PET-OMat-S (machine-learned potential) predicts that MnCdTe$_2$ [P$\bar{4}$m2] has an average volume per atom of 34 Å3/atom.

PET-OMAD-S (machine-learned potential) gives InAl$_3$As$_2$Sb$_2$ [R3m] (P = 6 GPa) an average volume per atom of 25 Å3/atom.

DFT-PBEsol predicts that InAl2P3 [Cc] has an average volume per atom of 22 Å3/atom.

PET-OMat-S+D3(BJ) (machine-learned potential) gives HfSnPtSe$_6$ [R3] (under biaxial strain of -2.4% in the (0001) plane) an average volume per atom of 23 Å3/atom.

GFN1-xTB (tight binding) predicts that Al$_3$BP$_3$As [Pmm2] (under biaxial strain of +0.75% in the (001) plane) has an average volume per atom of 19 Å3/atom.

PET-MAD-S 1.6 (machine-learned potential) predicts that Mg$_2$Zn$_3$S$_2$Te$_3$ [R3m] has an average volume per atom of 26 Å3/atom.

r2SCAN+D3(BJ) gives PtS$_2$ [C2/m] an average volume per atom of 19 Å3/atom. In experiments on PtS2 (P-3m1), the volume is 18.26 Å³/atom (diffraction).

HISS predicts that MoSi2-type AlAu2 [I4/mmm] has an average volume per atom of 16 Å3/atom.

HSEsol gives MgZnZr$_2$Rh$_2$ [Imma] an average volume per atom of 17 Å3/atom.

DFT-HSE06 gives hexagonal MoP (under biaxial strain of +2% in the (11$\bar{2}$0) plane) an average volume per atom of 14 Å3/atom. In the lab, unstrained MoP (P-6m2) shows a volume of 14.35 Å³/atom (diffraction).

DFT (LDA) predicts that Sn2Si3Ge3 [Pm] (+2% uniaxial strain along [001]) has an average volume per atom of 24 Å3/atom.

DFT-r2SCAN gives LuTaN$_2$ [P6$_3$/mmc] an average volume per atom of 12 Å3/atom.

SevenNet-0 (machine-learned potential) gives Ru2CO [I41/amd] an average volume per atom of 11 Å3/atom.

OFR2 gives rock-salt InSe [Fm$\bar{3}$m] an average volume per atom of 25 Å3/atom.

Tersoff (force field) gives GeSi$_3$ [Cc] (+1.5% [100] uniaxial strain) an average volume per atom of 19 Å3/atom.

mBEEF predicts that CsCl-type NiAl (+1% [110] uniaxial strain) has an average volume per atom of 12 Å3/atom. As measured, unstrained NiAl (Pm-3m) has a volume of 11.96 Å³/atom (diffraction).

PET-OMat-S (machine-learned potential) predicts that LuAlTa$_2$O$_8$ [Imm2] has an average volume per atom of 12 Å3/atom.

DFT-PBEsol gives C49 ZrSi$_2$ (+1.5% [100] uniaxial strain) an average volume per atom of 16 Å3/atom. As measured, unstrained ZrSi2 (Cmcm) has a volume of 16.79 Å³/atom (diffraction).

r2SCAN+D3(BJ) predicts that KGaSiS4 [I-4] has an average volume per atom of 24 Å3/atom.

LC-ωPBE gives Ba2LaNbO6 [C2/m] an average volume per atom of 16 Å3/atom. Measurements on Ba2LaNbO6 (C2/m) find a volume of 15.61 Å³/atom (300 K, diffraction).

DFT-r2SCAN predicts that Zr$_2$Nb [Cmcm] has an average volume per atom of 21 Å3/atom.

DFT-PBEsol predicts that LaAlSi [I4$_1$md] has an average volume per atom of 22 Å3/atom.

DFT-r2SCAN predicts that SrCaN$_2$H [P$\bar{1}$] has an average volume per atom of 16 Å3/atom.

r2SCAN+SOC gives orthorhombic RuB$_2$ (under biaxial strain of +0.5% in the (100) plane) an average volume per atom of 9 Å3/atom. When unstrained RuB2 (Pmmn) is measured, the volume is 8.97 Å³/atom (diffraction).

DFT-HSE06 predicts that CaNi$_2$AgZn$_2$ [P$\bar{3}$m1] has an average volume per atom of 17 Å3/atom.

OFR2 predicts that SiGe [P$\bar{6}$m2] (under biaxial strain of +0.5% in the (0001) plane) has an average volume per atom of 21 Å3/atom.

BLYP+D3(BJ) predicts that Rb$_2$NaInF$_6$ [I4/m] (under biaxial strain of +1.2% in the (110) plane) has an average volume per atom of 17 Å3/atom.

r2SCAN+D3(BJ)-ATM gives KLiZrF$_6$ [P312] an average volume per atom of 16 Å3/atom.

DFT-PBEsol gives CsRbLi2I4 [Imm2] an average volume per atom of 40 Å3/atom.

BEEF-vdW gives Sr$_2$PtAl [R3m] (+2% [11$\bar{2}$0] uniaxial strain) an average volume per atom of 35 Å3/atom.

r2SCAN+rVV10 gives MoNi$_2$ [P6/mmm] an average volume per atom of 12 Å3/atom.

r2SCAN+SOC predicts that CoBiS [Pmn2$_1$] has an average volume per atom of 18 Å3/atom.